DFT results

Formula, Space group, System, experimental value, Method, Result
CdSnHg2Se4, Pmmm, "-4.5% equibiaxial strain in (001), other strain components zero", -, MACE-MPA-0 (machine-learned potential), E_strained − E_unstrained 41.99 meV atom⁻¹; mean in-plane stress (negative in compression) -6.811 GPa
Ga2AlSb3, P3m1, -, -, DFT (r2SCAN), density 5.067 g/cm3; mean nearest-neighbour distance 2.658 Å; unit-cell edge length a 4.349 Å; unit cell dimension c 21.28 Å; mean bond length between the Sb site and its 4 nearest neighbours 2.662 Å
monoclinic CoGe, -, under biaxial strain of -1.2% in the (001) plane, -, DFT (PBEsol), cell volume per atom 12.6 Å3/atom
Ag2Cu3InSn2, Pm, +2% uniaxial deformation along [010], -, MACE-MPA-0 (machine-learned potential), cell volume per atom 18.9 Å3/atom
ScNbPS2, R3m, -, -, DFT (PBE), density of states within about 0.2 eV of the Fermi energy 0.452 states/eV per atom
SnSi3C2Ge2, R3m, -, -, DFT-LDA, cell volume per atom 15.6 Å3/atom
AsAlN2, P3m1, -, -, DFT (PBEsol), density 3.970 g/cm3; mean nearest-neighbour distance 1.915 Å; unit-cell edge length a 3.106 Å; unit cell dimension c 13.01 Å; mean bond length between the As site and its 4 nearest neighbours 2.291 Å
Pt2Te3, R-3m, +2.4% uniaxial deformation along [0001], -, PBE+D3(BJ), density of states within about 0.2 eV of the Fermi energy 0.283 states/eV per atom; E_strained − E_unstrained 2.557 meV atom⁻¹; uniaxial normal stress (compression negative) 1.388 GPa
Ba2AlTaO6, P4/mmm, "[100], [001] shear strain component = +3.6%", -, DFT (PBEsol), E_strained − E_unstrained 6.671 meV atom⁻¹; τ_shear 4.648 GPa
PtNiS2, R3m, -, -, PBE+D3(BJ), E_f -0.30 eV atom⁻¹
Mg2CdZnSe4, Pm, -, -, PET-MAD-S 1.6 (machine-learned potential), cell volume per atom 26.0 Å3/atom
Mg5HgO6, Cmmm, under 5 GPa pressure, -, DFT (r2SCAN), cell volume per atom 10.1 Å3/atom
B1 AgBr, -, -, volume 24.07 Å³/atom (diffraction), r2SCAN+D3(BJ), cell volume per atom 23.6 Å3/atom
LaAl6, Pm-3m, -, -, DFT (PBEsol), E_f 0.61 eV atom⁻¹
hexagonal WO3, P6/mmm, -, -, PET-MAD-S 1.6 (machine-learned potential), shear modulus (VRH average) 111.9 GPa; polycrystalline Young's modulus (Hill) 275.4 GPa; total-energy difference E − E_Pm-3m -2.37 meV atom⁻¹
Y2AlN3, C2/m, -, -, PW91, calculated band gap E_g 0.64 eV
MgZnO2, P-4m2, -, -, PET-OMAD-S (machine-learned potential), cell volume per atom 11.9 Å3/atom
rock-salt HfC, Fm-3m, -3% uniaxial strain along [001], -, MACE-MPA-0 (machine-learned potential), E_strained − E_unstrained 20.09 meV atom⁻¹; uniaxial normal stress (compression negative) -17.74 GPa
Cs6OCl4, R-3c, under biaxial strain of -2% in the (0001) plane, -, HSE06@PBE, "calculated direct gap E_g,dir 3.416 eV"
Sb2Sn2O7, Fd-3m, -, -, DFT (PBEsol), cell volume per atom 13.2 Å3/atom
InAl3, P-6m2, -, -, WC, cell volume per atom 18.9 Å3/atom
SrMgH4, Cmc21, under 2 GPa pressure, -, r2SCAN+D3(BJ), "calculated direct gap E_g,dir 3.580 eV"
cassiterite (SnO2), -, -, -, DFT (PBEsol), total-energy difference E − E_P63/mmc -531.8 meV atom⁻¹
tetragonal SrC2, I4/mmm, +1% uniaxial strain along [001], -, DFT (PBE), "calculated direct gap E_g,dir 2.465 eV"
Bi2S3, -, "sheet, in-plane strain: +2%, biaxial", -, DFT (PBEsol), conduction band minimum below the vacuum level 5.61 eV
Sc2O3, R-3c, under 15 GPa pressure, "Sc2O3 (Ia-3) at ambient pressure: density 3.864 g/cm³ (powder, given as specific gravity)", DFT (PBEsol), unit-cell edge length a 5.231 Å; unit cell dimension c 13.64 Å; density 4.251 g/cm3; mean nearest-neighbour distance 2.013 Å; mean bond length between the Sc site and its 6 nearest neighbours 2.076 Å
Bi2Sb4Se3Te6, -, "sheet, +1% biaxial strain in its plane", -, DFT (PBEsol), ionisation energy 5.23 eV
AgCoCuBi, P3m1, -, -, DFT (PBEsol), density of states within about 0.2 eV of the Fermi energy 0.803 states/eV per atom; ⟨v_F⟩ 2.512 10⁵ m/s; DOS spin polarization near E_F -36.16 %; maximum local spin moment 1.044 Bohr magnetons
WMo3S8, Pmm2, +0.8% biaxial strain in the (001) plane, -, PBE+D3(BJ), hole effective mass (harmonic mean over directions) 0.715 m_e; E_strained − E_unstrained 0.851 meV atom⁻¹; mean in-plane stress (negative in compression) 1.165 GPa
InAlO3, Imma, -2% biaxial strain in the (010) plane, -, DFT (PBE), largest O–ligand distance in the first coordination shell 2.049 Å; perpendicular strain ε_⊥ along the (010) normal 1.766 %
ScNbO4, P-4m2, at 4 GPa, "ScNbO4 (monoclinic wolframite-type, P2/c) at ambient pressure: band gap 4.8 eV (powder, UV-vis diffuse reflectance)", DFT (PBE), "calculated direct gap E_g,dir 2.186 eV"
rutile (TiO2), -, under biaxial strain of +0.5% in the (001) plane, unstrained TiO2 (P42/mnm): volume 10.39 Å³/atom (diffraction), GFN1-xTB (tight binding), cell volume per atom 9.3 Å3/atom